{"formula": "Sc3In2GaN6", "sg": "P3m1, trigonal", "xc": "PBE", "computed band gap [eV]": 0.7}
{"formula": "Zr2RuPtNi2Si4", "sg": "C222, orthorhombic", "xc": "r²SCAN", "density of states within about 0.2 eV of the Fermi level [states/eV per atom]": 0.449}
{"formula": "D019 YAl3", "xc": "PET-OMAD-S (machine-learned potential)", "lowest optical phonon at the zone centre (negative if imaginary) [cm⁻¹]": 120.0}
{"formula": "Ta4WC5", "sg": "R-3m, rhombohedral", "case": "+1.5% biaxial strain in (0001), no Poisson relaxation", "xc": "PBE", "mean distance to the nearest neighbour [Å]": 2.247, "shortest distance from C to its first shell of neighbours [Å]": 2.228, "longest distance from C to its first shell of neighbours [Å]": 2.266}
{"formula": "Sn2SiGeSe8", "sg": "P-1, triclinic", "case": "P = 2 GPa", "xc": "revPBE", "density of states within about 0.4 eV of the Fermi level [states/eV per atom]": 0.257}
{"formula": "Ca2TiNbSe6", "sg": "P-3m1", "xc": "PET-OMAD-S (machine-learned potential)", "lowest optical phonon at the zone centre (negative if imaginary) [cm⁻¹]": -83.29}
{"formula": "B2 LiMg", "case": "P = 3 GPa", "xc": "revPBE", "remark": "without LO-TO splitting", "highest zone-center phonon [cm-1]": 351}
{"formula": "γ-InSe", "case": "ε_[0001] = +2%, uniaxial", "xc": "PBE+D3(BJ)", "energy relative to the unstrained cell [meV/atom]": 1.013, "uniaxial stress, positive in tension [GPa]": 0.533}
{"formula": "ordered Ge0.75Si0.25", "sg": "R3m, rhombohedral", "xc": "PBE", "volume [Å³/atom]": 23}
{"formula": "ordered Ge0.5Si0.5O2", "sg": "F-43m, cubic", "xc": "r²SCAN", "bulk modulus [GPa]": 140}
{"formula": "PtSn3P2", "sg": "P1, triclinic", "xc": "r²SCAN", "formation energy [eV/atom]": -0.3}
{"formula": "ordered ZnSe0.5Te0.5", "sg": "P3m1, trigonal", "case": "under biaxial strain of +2% in the (0001) plane", "xc": "PBEsol", "volume [Å³/atom]": 26}
{"formula": "NiAg11Sn3Sb", "sg": "Pm, monoclinic", "case": "under biaxial strain of -2% in the (100) plane", "xc": "r²SCAN", "longest distance from Sb to its first shell of neighbours [Å]": 3.440, "strain normal to the (100) plane [%]": 3.204}
{"formula": "Tl3VSe4", "sg": "I-43m, cubic", "xc": "PBEsol", "computed smallest direct gap [eV]": 1.509}
{"formula": "InBSb2", "sg": "R3, rhombohedral", "xc": "LDA", "volume [Å³/atom]": 24}
{"formula": "CuGaO2", "sg": "P4mm, tetragonal", "xc": "PBE+D3(BJ)", "volume [Å³/atom]": 12, "expt.": "CuGaO2 (R-3m): volume = 11.32 Å³/atom (diffraction)"}
{"formula": "CdNaO2", "sg": "P4/mmm, tetragonal", "xc": "PBEsol", "bulk modulus [GPa]": 102}
{"formula": "Na2Li2TeSe3", "sg": "P3m1, trigonal", "xc": "MACE-MPA-0+D3(BJ) (machine-learned potential)", "remark": "without LO-TO splitting", "highest zone-center phonon [cm-1]": 272}
{"formula": "MgInAlO4", "sg": "R3m, rhombohedral", "case": "P = 1.5 GPa", "xc": "RPBE", "hole mass (harmonic mean over directions) [m_e]": 2.586}
{"formula": "LuAuSn", "sg": "P63mc, hexagonal", "case": "P = 1.5 GPa", "xc": "WC", "density of states at the Fermi level [states/eV per atom]": 0.145}
{"formula": "Ru2IrCuAl2", "sg": "P4/mmm, tetragonal", "xc": "SevenNet-0 (machine-learned potential)", "formation energy [eV/atom]": -0.4}
{"formula": "rocksalt TaC", "sg": "Fm-3m, cubic", "xc": "PBE", "volume [Å³/atom]": 11, "expt.": "volume = 11.04 Å³/atom (diffraction)"}
{"formula": "WMoS3Te", "sg": "Imm2", "case": "-1.5% biaxial strain in the (010) plane", "xc": "MACE-MPA-0+D3(BJ) (machine-learned potential)", "volume [Å³/atom]": 19}
{"formula": "SnGeSb4Te8", "sg": "Cm, monoclinic", "case": "under biaxial strain of +2.4% in the (001) plane", "xc": "PET-OMat-S+D3(BJ) (machine-learned potential)", "volume [Å³/atom]": 33}